Calculated properties

1. F6SrV (space group R-3m, rhombohedral), spins alternating (10-10) planes: PBEsol theoretical density 4.146 g/cm^3, average nearest-neighbor distance 1.947 Å
2. Sr3LaRuZnO8 (space group Amm2): HSE06 largest atomic spin magnetic moment 2.114 Bohr magnetons
3. C5H9Cl4Hg2NO2 (space group P1): LDA electron effective mass 1.01 m_e
4. Rb2CaSe2O8 (space group R-3m), on the lattice of Rb2PbSe2O8: r2SCAN calculated Eg^dir 4.469 eV
5. CuY4Zn (space group P4/mmm, tetragonal): OFR2 atomic volume 25.1 Å³/atom
6. C5Sn4Ti (space group P3m1, trigonal): PBEsol atomic volume 15.3 Å³/atom
7. Cu2NaS4V (space group P-42m, tetragonal), +1.2% uniaxial strain along [110]: r2SCAN strain energy 0.471 meV per atom, uniaxial stress σ (positive in tension) 0.592 GPa
8. Cd3Hg3S2Te4 (space group Pm): PET-OMat-S+D3(BJ) (machine-learned potential) lowest ω_opt(Γ) (< 0 if imaginary) 11.25 1/cm
9. CdSSe2Te3Zn5 (space group Pm, monoclinic): M08-HX calculated Eg 4.04 eV
10. rhombohedral phosphorus, -1% uniaxial strain along [1-100]: r2SCAN+D3(BJ) ⟨ε⊥⟩ 0.272 %
11. C12H10Cl2HgN2O4 (space group P-1), -3% biaxial strain in the (001) plane: HSE06+D3 atomic volume 10.9 Å³/atom [measured: unstrained C12H10Cl2HgN2O4 (P-1): volume 11.63 Å³/atom (298 K, diffraction)]
12. Al5Co4Ta (space group P4/mmm, tetragonal): PET-OMat-S (machine-learned potential) formation energy from the elements -0.53 eV atom⁻¹